We ran r2SCAN meta-GGA on a neutral Sn-on-W antisite (next to 1 S and 5 Se) in W3SnS4Se4 (space group Pm) (24-atom cell) and found that its electronic DOS in a window of about ±0.4 eV centered on the Fermi energy is 0.376 states/eV per atom. When Co_{Ni} (next to 4 Fe, 4 Ni and 4 Pt) in Fe3Pt2Pd2Ni3 (space group P4mm, no. 99) (with 16.7% cobalt) is calculated with r2SCAN meta-GGA, the electronic DOS in a window of about ±0.4 eV centered on the Fermi energy is 0.770 states/eV per atom, the spin polarization around the Fermi energy is -60.04 %, the total magnetic moment per cell is 26.7 μ_B and the maximum local spin moment is 3.196 μ_B. We ran HSE06 hybrid DFT on a neutral Y vacancy (site 3 of 3) in Y5PdCu4 (space group P4/mmm) (40-atom cell) and found that its electronic DOS in a window of about ±0.4 eV centered on the Fermi energy is 0.552 states/eV per atom. We ran HSE06 hybrid DFT on K substituting for Sr in SrRu2BGe2 (space group P4/mmm) (1 in 4) and found that its electronic DOS in a window of about ±0.4 eV centered on the Fermi energy is 0.191 states/eV per atom. When BaAuO2 (space group P6_3/mmc, no. 194) is calculated with HSE06 hybrid DFT (remark: doubtful: the cells may be in different spin or electronic states, so their differences needn't come from the stated change), the electronic DOS in a window of about ±0.4 eV centered on the Fermi energy is 1.059 states/eV per atom. We ran DFT (PBEsol) on Cd_{Mg} (next to 8 Au and 6 Mg) in Mg4YAu5 (space group P4/mmm, no. 123) (1 in every 16 substituted) and found that its electronic DOS in a window of about ±0.4 eV centered on the Fermi energy is 0.381 states/eV per atom. When neutral N_{i} in IrCu2Al3 (space group P4/mmm, no. 123) (24-atom supercell) is calculated with r²SCAN-L, the electronic DOS in a window of about ±0.4 eV centered on the Fermi energy is 0.280 states/eV per atom. We ran SOGGA11 on FeCo6Ge (space group P-6m2) and found that its electronic DOS in a window of about ±0.4 eV centered on the Fermi energy is 1.463 states/eV per atom, its spin polarization around the Fermi energy is -22.95 % and its maximum local spin moment is 2.213 μ_B. We ran HSE06 hybrid DFT on neutral Ru_{Co} in MgRuCoSi (space group F-43m, no. 216) (32-atom supercell) and found that its electronic DOS in a window of about ±0.4 eV centered on the Fermi energy is 0.288 states/eV per atom. We ran rSCAN on neutral Sr_{i} in SrPtAl2Si (space group I4mm, no. 107) (25-atom supercell) and found that its electronic DOS in a window of about ±0.4 eV centered on the Fermi energy is 0.309 states/eV per atom. We ran HSE06 hybrid DFT on Au7AgIn2Sn2 (space group C2/m, no. 12) and found that its electronic DOS in a window of about ±0.4 eV centered on the Fermi energy is 0.298 states/eV per atom. When neutral Au_{Bi} in Pd3AuBi2Sb6 (space group R-3, no. 148) (48-atom supercell) is calculated with optB88-vdW, the electronic DOS in a window of about ±0.4 eV centered on the Fermi energy is 0.412 states/eV per atom. When Cr_{Fe} in Heusler FeCo2Ga (with 25% chromium) is calculated with DFT (PBEsol), the electronic DOS in a window of about ±0.4 eV centered on the Fermi energy is 0.613 states/eV per atom, the spin polarization around the Fermi energy is 29.07 %, the total magnetic moment per cell is 18.01 μ_B and the maximum local spin moment is 2.745 μ_B. We ran r2SCAN meta-GGA on Mg_{In} in AuAg3In (space group R3m, no. 160) (1 in every 7 substituted) and found that its electronic DOS in a window of about ±0.4 eV centered on the Fermi energy is 0.300 states/eV per atom. When neutral Nb_{Ti} (site 2 of 2) in NbWTi2O8 (space group Cmm2, no. 35) (24-atom supercell) is calculated with r²SCAN-L, the electronic DOS in a window of about ±0.4 eV centered on the Fermi energy is 0.403 states/eV per atom. We ran DFT-LDA on La6Pd9Au3SiSb11 (space group C222) and found that its electronic DOS in a window of about ±0.4 eV centered on the Fermi energy is 0.387 states/eV per atom. When AgIn2Ga9 (space group P4/mmm, no. 123) is calculated with r²SCAN-L, the electronic DOS in a window of about ±0.4 eV centered on the Fermi energy is 0.381 states/eV per atom. When TiAl2 (space group P6_3/mmc, no. 194) is calculated with r²SCAN+rVV10, the electronic DOS in a window of about ±0.4 eV centered on the Fermi energy is 0.433 states/eV per atom. When Ba2Ta5Nb3O12 (space group Fmmm, no. 69) is calculated with optB86b-vdW, the electronic DOS in a window of about ±0.4 eV centered on the Fermi energy is 0.229 states/eV per atom. When Ag_{Zn} in SrPtCuZn (space group R3m, no. 160) (1 in every 8 substituted) is calculated with DFT (PBEsol), the electronic DOS in a window of about ±0.4 eV centered on the Fermi energy is 0.385 states/eV per atom. In experiments on Ni3Al (cubic Cu3Au type (L1_2), Pm-3m), the ordered moment is 0.075 μB (for Ni, magnetisation). We ran TM on D019 Ni3Al and found that its electronic DOS in a window of about ±0.4 eV centered on the Fermi energy is 0.863 states/eV per atom, its spin polarization around the Fermi energy is -29.32 % and its maximum local spin moment is 0.224 μ_B. We ran vdW-DF3-opt1 on Mg4La2NiAu (space group Amm2, no. 38) and found that its electronic DOS in a window of about ±0.4 eV centered on the Fermi energy is 0.630 states/eV per atom. We ran MVS on Nb3PS6 (space group P21/m) and found that its electronic DOS in a window of about ±0.4 eV centered on the Fermi energy is 0.420 states/eV per atom. When Si_{Ge} in Sc4Rh7Ge6 (space group Im-3m, no. 229) (1 in every 12 substituted) is calculated with DFT (PBEsol), the electronic DOS in a window of about ±0.4 eV centered on the Fermi energy is 0.435 states/eV per atom. When Cd_{Sb} in Ni2SnSb (space group Pmmn, no. 59) (1 in every 8 substituted) is calculated with r2SCAN meta-GGA, the electronic DOS in a window of about ±0.4 eV centered on the Fermi energy is 0.468 states/eV per atom. When Au4CuSn3 (space group P-6m2) is calculated with DFT (PBEsol), the electronic DOS in a window of about ±0.4 eV centered on the Fermi energy is 0.398 states/eV per atom. We ran vdW-DF-cx on Na substituting for Sr in SrPdSb (space group I41md) (1 in 10) and found that its electronic DOS in a window of about ±0.4 eV centered on the Fermi energy is 0.471 states/eV per atom. We ran HSE06 hybrid DFT on Si_{C} (site 1 of 2) in Ti8C4NO3 (space group R-3m, no. 166) (with 25% silicon) and found that its electronic DOS in a window of about ±0.4 eV centered on the Fermi energy is 0.309 states/eV per atom. We ran DFT-LDA on neutral Ti_{i} in Ti3GaC (space group Cmmm, no. 65) (30-atom supercell) (remark: doubtful: the average over energy may be far from the value at the Fermi level itself, and can even change the other way) and found that its electronic DOS in a window of about ±0.4 eV centered on the Fermi energy is 0.703 states/eV per atom. When V3SbRh12 (space group Im-3m) is calculated with r2SCAN meta-GGA, the electronic DOS in a window of about ±0.4 eV centered on the Fermi energy is 0.712 states/eV per atom and the ΔE_mix vs. Pm-3m VRh3 and Pm-3m SbRh3 is 4.537 meV atom⁻¹. We ran vdW-DF3-opt2 on NbSe2 (space group P6_3/mmc, no. 194) and found that its electronic DOS in a window of about ±0.4 eV centered on the Fermi energy is 0.620 states/eV per atom. We ran r2SCAN meta-GGA on Cr2InSe4 (space group I4_1/amd, no. 141) and found that its electronic DOS in a window of about ±0.4 eV centered on the Fermi energy is 0.336 states/eV per atom, its spin polarization around the Fermi energy is 74.69 % and its maximum local spin moment is 3.372 μ_B.